First-principles data

crystal; space group; functional; volume [Å³/atom]; observed
orthorhombic Li5GeN3; Imm2; r2SCAN+rVV10; 8.9; -
tetragonal LaOs4B4; P42/n; PBE; 13.1; -
orthorhombic YbSBr; Pmmn; r2SCAN+rVV10; 27.9; -
monoclinic Sc2OsSi2; C2/m; r2SCAN; 17.2; -
AsTeO4F; P4/n; r2SCAN+D4; 14.4; -
tetragonal K5CoO2Te; P4/mmm; r2SCAN+rVV10; 28.2; -
trigonal HgSb2O6; P-31m; r2SCAN+rVV10; 13.1; -
WHBr2; Cmcm; r2SCAN+U+rVV10; 23.5; -
orthorhombic Rb2CuFeS4; Fddd; r2SCAN; 25.9; -
monoclinic FeO; C2/m; r2SCANh; 11.4; FeO (R-3m): volume 10.05 Å³/atom (10 K, diffraction)
monoclinic Ag2FeCrO4; P2/m; r2SCAN; 12.1; -
cubic CmH2; Fm-3m; r2SCAN; 12.8; -